Computed values

Crystal & Symmetry & System & Theory & Remark & Result & experiment \\
\hline
Mo$_{2}$S$_{3}$Se & #160 & - & HSE06+D3(BJ) & - & computed widest gap near the Fermi level 0.707 eV; computed gap between filled and empty levels 0.707 eV & Mo2S3Se (alloy, P63/mmc): optical gap = 1.79 eV (1 layer, photoluminescence) \\
Gd3CuSnS7 & P63 & neutral S vacancy (site 3 of 3), 24-atom cell & DFT-PBEsol & - & net spin moment of the cell 42 μB; largest spin moment on one atom 6.912 μB & - \\
Rh$_{8}$Cu intermetallic & #139 & (100) facet, 8.0 Å film & DFT (r2SCAN) & - & work function 4.37 eV & - \\
LuCuIn intermetallic & #157 & Ca-for-Lu substitution (CaLu), 1 in 9 & hybrid DFT (HSE06) & - & substitution energy 0.55 eV & - \\
Ra$_{2}$CuPoO$_{6}$ & #225 & Se-for-Po substitution (SePo), 1 in 4 & DFT (r2SCAN) & - & lattice constant a 8.323 Å; mean distance from the doped site to its 6 nearest neighbours 1.831 Å; change in volume per atom -1.938 % & - \\
yttrium lutetium tantalum oxide YLu$_{2}$TaO$_{7}$ & #63 & neutral Lu-on-Y antisite (LuY), 44-atom cell & DD-RSH-CAM & - & computed widest gap near the Fermi level 6.358 eV; computed gap between filled and empty levels 6.358 eV & - \\
RaCoN3 & C2/m & (010) surface, 4.5 Å film & DFT-PBEsol & - & surface energy 0.40 J/m² & - \\
ScTaCr$_{4}$ intermetallic & #216 & neutral Sc vacancy (VSc), 24-atom cell, from the pure elements & mBEEF & - & formation energy 4.74 eV & - \\
BeCuSeTe & #9 & - & hybrid DFT (HSE06) & doubtful: it includes the strain energy of another functional's geometry & energy of mixing from Be2SeTe and Cu2SeTe in the I-42d structure 38.16 meV/atom & - \\
HfZrH$_{4}$S$_{4}$ & #12 & - & rVV10 & doubtful & mean electron effective mass 0.61 electron masses & - \\
Fe2CoSn & F-43m & In substituting for Sn, 1 in 8 & DFT (r2SCAN) & - & density of states within about 0.4 eV of the Fermi level 0.724 states/eV per atom; spin polarisation near the Fermi level -53.35 %; net spin moment of the cell 51.78 μB; largest spin moment on one atom 2.958 μB & - \\
Mg$_{2}$IrAl$_{3}$ intermetallic & #194 & - & r2SCAN+D3(BJ)-ATM & - & density of states within about 0.4 eV of the Fermi level 0.371 states/eV per atom & - \\